Simulation summary

Q: What does r2SCAN+D3(BJ) give for monoclinic C5H5Br5 [P21/c] (under 4 GPa pressure)?
A: The longest C bond length in the first coordination shell is 1.089 angstrom and the ΔV/V_0 is -16.51 %.

Q: What does DFT (r2SCAN) give for cubic TiTaMoCo [F-43m]?
A: The density of states within about 0.2 eV of the Fermi energy is 0.514 states/eV per atom, the average band velocity magnitude at E_F is 3.196 10⁵ m/s, the VRH shear modulus G is 100.8 GPa, the Hill-averaged Young's modulus is 261.0 GPa, the elastic constant C11 is 394.9 GPa and the elastic constant C12 is 120.6 GPa.

Task: estimate the DFT (r2SCAN) result for tetragonal FeRhAg [P4/nmm] (remark: not the ground state).
Answer: density of states within about 0.2 eV of the Fermi energy 0.967 states/eV per atom, spin polarization near the Fermi level -12.98 % and maximum local spin moment 3.077 Bohr magnetons

Task: estimate the r2SCAN+rVV10 result for rhombohedral As2SeTe2 [R-3m].
Answer: density 6.035 g/cm³, avg. NN distance r_NN 2.803 angstrom, lattice parameter a 3.954 angstrom, lattice parameter c 29.50 angstrom and mean bond length between the As site and its 6 nearest neighbours 2.813 angstrom

As measured, Sr2NiReO6 (I4/m) has a volume of 12.17 Å³/atom (diffraction).
Q: What does DFT (r2SCAN) give for double perovskite Sr2NiReO6?
A: The cell volume per atom is 12.2 Å³ per atom.

Task: estimate the DFT (r2SCAN) result for trigonal Ta4Al2CN [P-31m].
Answer: density of states within about 0.4 eV of the Fermi energy 0.334 states/eV per atom

Q: What does hybrid DFT (HSE06) give for Ru4NiAl5 [C2/m] (+3% uniaxial strain along [010], other dimensions held)?
A: The calculated energy gap is 0.00 eV.

Task: estimate the r2SCAN+SOC result for monoclinic La3Cu2Zn4 [C2/m] (remark: doubtful: it includes the strain energy of another functional's geometry).
Answer: enthalpy of formation -0.31 eV/atom